Bi$_\text{As}$ in tantalum arsenide in I4$_{1}$md (1-in-18 replacement) was studied in r²SCAN, where its lattice constant a equals 3.458 Å, its lattice constant c equals 11.81 Å, its mean distance from the doped site to its 6 nearest neighbours equals 2.753 Å and its change in volume per atom equals 1.724 %.

Within r²SCAN, Al substituting for Cd (site 1 of 2) in MgCd3Se2Te2 in Cmm2 (1 in 12) is found to have a lattice constant a of 8.919 Å, a lattice constant b of 8.954 Å, a lattice constant c of 6.283 Å, a mean distance from the doped site to its 4 nearest neighbours of 2.550 Å and a change in volume per atom of -0.126 %.

ZnCa$_{2}$O$_{3}$ in Cmc2$_{1}$ was studied in r²SCAN, where its lattice constant a equals 11.25 Å, its lattice constant b equals 6.483 Å and its lattice constant c equals 4.831 Å.

Within PBEsol, N$_\text{O}$ (site 6 of 8) in tin dioxide in P1 (12.5% N doping) is found to have a lattice constant a of 5.747 Å, a lattice constant b of 8.623 Å, a lattice constant c of 8.162 Å, a mean distance from the doped site to its 2 nearest neighbours of 2.078 Å and a change in volume per atom of 0.686 %.

Ga$_{2}$PAs in P3m1 was studied in r²SCAN, where its lattice constant a equals 3.918 Å and its lattice constant c equals 12.92 Å.

Ni$_{4}$La$_{2}$MgGe$_{3}$ in P$\bar{4}$m2 was studied in r²SCAN, where its lattice constant a equals 4.180 Å and its lattice constant c equals 9.972 Å.

Within r²SCAN, TiZr$_{2}$HfO$_{8}$ in C2/m is found to have a lattice constant a of 9.558 Å, a lattice constant b of 6.355 Å and a lattice constant c of 4.803 Å.

Within HSE06, S$_\text{O}$ (site 2 of 7) in PZT 75/25 in Cm (4.17% S doping) is found to have a lattice constant a of 11.31 Å, a lattice constant b of 11.31 Å, a lattice constant c of 4.714 Å, a mean distance from the doped site to its 2 nearest neighbours of 2.710 Å and a change in volume per atom of 6.333 %.

D022 Pd$_{3}$Ta in I4/mmm was studied in PBEsol, where its lattice constant a equals 3.875 Å and its lattice constant c equals 7.954 Å. In experiments on it, a = 3.88, c = 7.978 Å (diffraction).

Co$_\text{Cu}$ in Cu$_{2}$SrO$_{3}$ in Cmmm (12.5% Co doping) was studied in r²SCAN, where its lattice constant a equals 3.948 Å, its lattice constant b equals 11.49 Å, its lattice constant c equals 3.501 Å and its change in volume per atom equals 0.334 %.

Within rVV10, As$_\text{Se}$ in TeSeF in P$\bar{1}$ (1-in-12 replacement) is found to have a lattice constant a of 3.760 Å, a lattice constant b of 6.051 Å, a lattice constant c of 6.968 Å, a mean distance from the doped site to its 2 nearest neighbours of 2.694 Å and a change in volume per atom of 0.238 %.

Sn$_{2}$VTa$_{5}$ in P$\bar{4}$m2 was studied in r²SCAN, where its lattice constant a equals 5.264 Å and its lattice constant c equals 5.204 Å.